Calculated properties

| Formula | Symmetry | System | expt. | Method | Remark | Result |
|---|---|---|---|---|---|---|
| sodium bismuthate | R3c, no. 161 | R3c before relaxation | - | WC | doubtful: it includes the strain energy of another functional's geometry | energy per atom referenced to the R-3c structure -6.43 meV per atom |
| hcp Co | P63/mmc | +1.6% biaxial strain in the (0001) plane | unstrained Co (hcp, P63/mmc): saturation moment per atom = 1.7 μB | PBE | - | net magnetic moment μ 1.61 μB/atom |
| lanthanum oxyselenide | P-3m1, no. 164 | +0.5% equibiaxial strain in (10-10) | unstrained La2O2Se (P-3m1): volume = 20.44 Å³/atom (diffraction) | PBEsol | - | V/N 20.2 A^3/atom |
| titanium vanadium oxide (Ti3VO8) | Immm, no. 71 | uniaxial [010] strain of -0.5% | - | CHGNet 0.3.0 (machine-learned potential) | - | energy relative to the unstrained structure 0.179 meV per atom; longitudinal stress in uniaxial tension (+) or compression (−) -0.726 GPa |